Calculated properties

crystal & symmetry & system & lab value & functional & remark & result \\
\hline
CuAu-I-type MnPd & - & Bi atom occupying a Mn lattice site ($\mathrm{Bi_{Mn}}$), 1 in 16 & - & r²SCAN+rVV10 & doubtful: it includes the strain energy of another functional's geometry & ΔE$_{sub}$ 0.9 eV \\
(10$\bar{1}$0) HfInIr surface & P$\bar{6}$2m & 8.8 Å film & - & r2SCAN & - & surface energy γ 1.9 J m-2 \\
(11$\bar{2}$0) SSe$_2$TeZn$_4$ surface & R3m & 10.0 Å film & - & HSE06 & - & calculated VBM–CBM gap 2.5 eV \\
AgBi$_2$ClS$_3$ & P2$_1$/m & - & volume 23.39 Å³/atom (diffraction) & PET-OMat-S (machine-learned potential) & - & cell volume per atom 24 Å^3/atom \\